Formula  Symmetry  Case  Functional  Cell volume per atom [Å³/atom]  measured
V2Te2O9  #43  -  r²SCAN  13.3  volume 13.21 Å³/atom (diffraction)
intermetallic Sr2CuZn2  #12  -  r2SCAN+rVV10  26.1  -
NbTeSe  #160  -  r2SCAN+rVV10  24.8  -
Heusler Ni2ZrGa  #225  -  r²SCAN  13.9  volume 14.21 Å³/atom (diffraction)
Cu2GeTeS2  Cm  -  HSE06  21.2  -
B1 KI  -  -  r²SCAN  44.6  volume 43.78 Å³/atom (diffraction)
In17WMo3O36 (indium tungsten molybdenum oxide)  #1  -  r²SCAN  12.2  -
ordered In0.5Al0.5N  #33  -  r²SCAN  12.7  -
intermetallic Fe9Co7  #221  -  r²SCAN  11.4  -
Ti2S3 (titanium sulfide)  #12  -  r²SCAN  17.4  -
Mg3Al14O24 (magnesium aluminum oxide)  #8  -  r2SCAN+rVV10  9.3  -
orthorhombic CaVO3  #62  -  r²SCAN  10.7  -
YSbSe3  #62  -  HSE06+D3  27.0  -
Mn3In2F8 (manganese indium fluoride)  #12  -  r2SCAN+U+rVV10  17.8  -
V3Si2O8  #7  -  r2SCAN+U  10.1  -
Y3InTe2  Immm  -  r2SCAN+rVV10  29.3  -
ZnXe7I8F56  C2/m  -  r2SCAN+rVV10  16.2  -
La3Re2O9 (lanthanum rhenium oxide)  #2  -  r2SCAN+rVV10  13.8  volume 13.81 Å³/atom (diffraction)
Ca8HoCr7F40 (calcium holmium chromium fluoride)  #2  -  r2SCAN+U  14.5  -
VNiGe (vanadium nickel germanide)  #62  -  r²SCAN  13.2  -
ilmenite-type CdSnO3  -  -  r2SCAN+rVV10  12.9  -
ZrIrAs (zirconium iridium arsenide)  #62  -  r²SCAN  16.6  -
Ta2Al4C5 (tantalum aluminum carbide)  #166  -  PBEsol  11.1  -
Sc2CdN  Cmcm  -  r²SCAN  16.5  -
intermetallic Sr2ZnGa7  #115  -  r2SCAN+rVV10  20.3  -
MgZn2O3  Imm2  -  r2SCANh  11.7  -
TiPd15B8  Cm  -  r²SCAN  12.8  -
CoSi31B16P16  #5  -  r²SCAN  15.2  -
LiWSbO6  #33  -  r²SCAN  12.4  -
Al32O (aluminum oxide)  #215  without spin polarization  r²SCAN  15.7  -
ZrTi4N  C2/c  -  PBEsol  15.5  -
Th4GeSb3  P2/c  -  r²SCAN  31.4  -